Calculated properties

Within r2SCAN meta-GGA, MgIrF6 (R-3) is found to have a shear modulus of elasticity of 29 GPa and an E of 66 GPa.
Within r2SCAN+DMFT at 600 K with a fixed double counting, paramagnetic, tetragonal Fe$_2$Co$_3$ (I4/mmm, #139) is found to have a gap in the paramagnetic DMFT spectral function of 0.0 eV, a max. local √⟨m_z²⟩ (DMFT) of 2.61 Bohr magnetons and a DMFT long-time local moment along one axis in the paramagnetic state, maximum over sites of 2.30 Bohr magnetons.
tetragonal MnGaAl$_2$ (I4/mmm, #139) was studied in r2SCAN meta-GGA, where its bulk elastic modulus equals 86 GPa.
Within HSE06 hybrid DFT, FeIrO4 (I41md) is found to have a computed band gap of 0.6 eV.
Within r2SCAN meta-GGA, bcc Co is found to have a maximum magnetic moment on an individual atom of 2.03 Bohr magnetons, a magnetization of 2.04 T, a magnitude of the spin polarization at the Fermi level of 72 % and a lowest energy among non-FM spin configurations, referenced to FM of 324 meV per magnetic atom. Measurements on Co (Im-3m) find an ordered moment of 1.7 μB (film, for Co). Measurements on Co (bcc, Im-3m) find a saturation magnetisation of 0.901 T (1.1 nm film on GaAs(001)).
Within r2SCAN meta-GGA, monoclinic MnFe$_6$Al$_3$ (P2$_1$/m, #11) is found to have a magnetic moment of 1.8 μB/atom.
Within r2SCAN meta-GGA, the (001) surface plane of triclinic Co$_{13}$Ni$_2$ (P$\bar{1}$, #2) is found to have a specific surface energy of 2.4 J m-2.
orthorhombic Cs$_2$SiP$_2$ (Ibam, #72) was studied in HSE06 hybrid DFT, where its computed band gap equals 2.0 eV.
perovskite FeTiO$_3$ was studied in r2SCAN+U, where its shear modulus of elasticity equals 96 GPa and its E equals 252 GPa.
LiCo5S8 (F-43m) (no spin) was studied in r2SCAN meta-GGA, where its mass per unit volume equals 4.43 g/cm^3, its cohesive energy equals 4.04 eV per atom and its electronic density of states at the Fermi level N(E$_F$) equals 0.672 per eV per atom.
Within r2SCAN meta-GGA, SrMgF4 (C2/c) is found to have a mass per unit volume of 3.79 g/cm^3, an energy above the convex hull of competing phases of 48 meV atom⁻¹ and a cohesive energy of 5.16 eV per atom. Experimentally, SrMgF4 (Cmcm) has a density of 3.9 g/cm³ (X-ray density, X-ray powder diffraction).
monoclinic NiTeO$_4$ (P2$_1$/c, #14) was studied in r2SCAN+DMFT at 600 K, where its proportion of the DMFT states at the poorer bandgap edge belonging to one kind of magnetic ion equals 0.00 %.